Simulation summary

Compound & Symmetry & Case & Theory & Remark & Result & measured \\
\hline
B1 InSe & - & - & DFT-LDA & - & DOS within ~0.2 eV of E$_{F}$ 0.512 states/eV per atom; mean Fermi velocity ⟨v$_{F}$⟩ 8.298 10⁵ m/s & - \\
Nb1 S4 Sn1 & P2/m & - & PBE+D3(BJ) & without LO-TO splitting & highest phonon wavenumber at q = 0 (without LO–TO splitting) 331 cm⁻¹ & - \\
Bi1 S4 Ta1 & Cm & neutral $\mathrm{V_{Bi}}$, 36-site supercell, all Δμ = 0 relative to the elemental phases & PET-MAD-S 1.6 (machine-learned potential) & doubtful: it includes the strain energy of another functional's geometry & E$_{form}$ 1.5 eV & - \\
Pb2SSe & R-3m & neutral Pb vacancy, 28-atom cell, from the pure elements & PET-MAD-S 1.6 (machine-learned potential) & - & E$_{form}$ 1.7 eV & - \\
Bi1 Sb1 Te3 & R3m & nanosheet, number of layers: 1 & r2SCAN+rVV10 & - & electron band mass 0.11 m_e & - \\
Al6 B1 Ga4 In1 Sb12 & Cm & - & TPSS & doubtful: it includes the strain energy of another functional's geometry & ΔE$_{f}$ 0.0 eV/atom & - \\
Co1 Cu1(11$\bar{2}$0) surface & P$\bar{6}$m2 & film thickness 6.1 Å & DFT (PBE) & doubtful: it includes the strain energy of another functional's geometry & E$_{surf}$ 2.4 J m-2 & - \\
CsNiCl3-type CsCdBr$_{3}$(10$\bar{1}$0) surface & - & film thickness 13.7 Å & PET-MAD-S 1.6 (machine-learned potential) & - & E$_{surf}$ 0.1 J m-2 & - \\
Ge1 Mg1 Mn1(100) surface & P4/nmm & film thickness 7.8 Å & SevenNet-l3i5 (machine-learned potential) & - & E$_{surf}$ 1.0 J m-2 & - \\
MgZnO2 & I41/amd & (001) surface, 8.6 Å film & HSE06@PBE & - & EA 3.0 eV & - \\
galena (PbS) & Fm-3m & (001) surface, 11.8 Å film & WC & - & E$_{vac}$ − E$_{VBM}$ 4.4 eV & PbS (Fm-3m): ionisation energy 5 eV (photoemission threshold) \\
Au1 Pd1 Sn2 & - & (10$\bar{1}$0) thin film, t ≈ 15 Å, outermost Sn atoms replaced with Sb & DFT (PBE) & - & electron work function 4.6 eV & - \\
Mn1 P1 Se3 & R$\bar{3}$ & nanosheet, 2 ML & DFT-LDA & not the ground state & calculated band-gap energy 0.0 eV & bulk Mn1 P1 Se3 (rhombohedral van der Waals layered, R-3): band gap 2.27 eV (optical absorption) \\
Al5 As5 Ga1 Sb1 & Pm & - & SevenNet-l3i5 (machine-learned potential) & - & ΔE$_{f}$ -0.4 eV/atom & - \\
Ga1 Se1(11$\bar{2}$0) surface & P6$_{3}$/mmc & film thickness 7.7 Å & DFT (PBE) & - & EA 4.3 eV & Ga1 Se1 (phase not stated): electron affinity 3.35 eV \\
Ga2 Se3 & P6$_{1}$22 & - & DFT (PBEsol) & - & volume 25 Å3/atom & Ga2 Se3 (Cc): volume 24.56 Å³/atom (diffraction) \\